Simulation summary

Within LDA, Mn2AlB2 MAB phase in Cmmm is found to have a magnetic moment of 0.04 μB per atom. bcc Fe in Im-3m was studied in LDA, where its magnetic moment equals 2.02 μB per atom. Experiment gives it a saturation moment per atom of 2.2 μB (bcc). Within PBE, CoNi3B2 in Fmm2 is found to have a magnetic moment of 0.15 μB per atom. Fe2AlB2 in Cmmm was studied in PBEsol, where its magnetic moment equals 0.49 μB per atom. As measured, it has a net moment of 0.48 μB/atom (at 2 K, by magnetometry, on a single crystal). The (11-20) surface of Co6Cu in R-3m (6.1 Å film) was studied in PBEsol, where its magnetic moment equals 1.48 μB per atom. Within r2SCAN+rVV10, the (110) surface of VFe in Pm-3m (16.1 Å film) (remark: doubtful) is found to have a magnetic moment of 0.30 μB per atom. Within PBEsol, a (100)-oriented surface of TaVO4 in Cmmm, orthorhombic (9.8-Å-thick slab) is found to have a magnetic moment of 0.29 μB per atom. A (100)-oriented surface of dimanganese antimonide in P4/nmm, tetragonal (3.9-Å-thick slab) was studied in PBE (remark: not the ground state), where its magnetic moment equals 2.36 μB per atom. Within PBEsol, a (100)-oriented surface of orthorhombic chromium monoarsenide (5.6-Å-thick slab) (remark: doubtful: the cells may differ in a second way, such as a distortion that only some of them made, so their differences needn't come from the stated change) is found to have a magnetic moment of 1.24 μB per atom. A (110)-oriented surface of L21 Ni2MnIn (6.4-Å-thick slab) was studied in PW91, where its magnetic moment equals 1.09 μB per atom. AlCo3 in Pm-3m, cubic was studied in MS2, where its magnetic moment equals 1.04 μB per atom. A slab cut parallel to the (001) plane of titanium monosilicide (~10 Å thick, outermost Si replaced by Al) was studied in LDA, where its magnetic moment equals 0.11 μB per atom. Within HSEsol, BiVP2Br2 in Pm, monoclinic is found to have a magnetic moment of 0.13 μB per atom. Within PBE, a slab cut parallel to the (10-10) plane of vanadium monophosphide (~8 Å thick, outermost P replaced by S) (remark: doubtful) is found to have a magnetic moment of 0.35 μB per atom. Within rev-vdW-DF2, an ultrathin sheet of AgP2VSe6 in C2, monoclinic (2 monolayers) is found to have a magnetic moment of 0.20 μB per atom. A (11-20)-oriented surface of PdNi in P-6m2, hexagonal (5.4-Å-thick slab) was studied in PBE, where its magnetic moment equals 0.57 μB per atom. A (110)-oriented surface of FeNi3ZnAl3 in P4mm, tetragonal (10.3-Å-thick slab) was studied in PBE, where its magnetic moment equals 0.12 μB per atom. Within PBE, Mn2Fe2Pt5Ni7 in P2, monoclinic is found to have a magnetic moment of 1.18 μB per atom. Within LDA (VWN), VPt3 in Pm-3m is found to have a magnetic moment of 0.31 μB per atom. In experiments on it, the saturation moment per atom is 0.0253 μB (Cu3Au type, atomically ordered). A (001)-oriented surface of ordered FeGe0.5Si0.5 in P2_1, monoclinic (4.5-Å-thick slab) was studied in PBEsol, where its magnetic moment equals 0.87 μB per atom. A slab cut parallel to the (100) plane of Au3In (~7 Å thick, outermost Au replaced by Co) was studied in PBE, where its magnetic moment equals 0.83 μB per atom. Within LDA, a slab cut parallel to the (100) plane of NbV (~8 Å thick, outermost V replaced by Cr) is found to have a magnetic moment of 0.25 μB per atom. A (100)-oriented surface of Co2AgCu4 in C2/m, monoclinic (15.8-Å-thick slab) was studied in r²SCAN, where its magnetic moment equals 0.54 μB per atom. An ultrathin sheet of TiPS3 in R-3, rhombohedral (1L) was studied in r²SCAN (remark: doubtful), where its magnetic moment equals 0.20 μB per atom.